orthorhombic SrFe2OSe2 (Pmmn), substitutional S on the Se site, substituted fraction x = 1/8 by r²SCAN (remark: not the ground state) → cell length a 3.919 Å, b lattice parameter 9.508 Å, lattice constant c 6.634 Å, ⟨d⟩ from the doped site to its 3 NNs 2.368 Å, volume change per atom -0.721 %
delafossite LaCuO2 (R-3m), Er substituting for La, 1 in 13 by GGA-PBEsol → cell length a 3.799 Å, lattice constant c 16.76 Å, ⟨d⟩ from the doped site to its 6 NNs 2.295 Å, volume change per atom -1.255 %
orthorhombic ordered Cd0.4Zn0.6S0.4Se0.6 (Imm2) by r²SCAN → cell length a 4.030 Å, b lattice parameter 4.049 Å, lattice constant c 28.99 Å
rhombohedral Ir3S8 (R-3) by r²SCAN → cell length a 7.993 Å, lattice constant c 9.980 Å, ρ 7.516 g/cm^3, mean NN distance 2.223 Å, average distance from Ir to its 6 nearest neighbors 2.370 Å
YPtCuGa2 (P4/nmm) by r²SCAN → cell length a 4.136 Å, lattice constant c 10.38 Å
trigonal Au7Cu2 (P-31m) by r²SCAN → cell length a 4.993 Å, lattice constant c 6.829 Å
orthorhombic ordered AlAs0.6Sb0.4 (Imm2) by HSE → cell length a 4.156 Å, b lattice parameter 20.82 Å, lattice constant c 5.855 Å, ρ 3.954 g/cm^3, mean NN distance 2.499 Å, minimum distance between any two atoms 2.464 Å
tetragonal UCoGa5 (P4/mmm) by r²SCAN → cell length a 4.202 Å, lattice constant c 6.627 Å; vs expt.: a = 4.236, c = 6.728 Å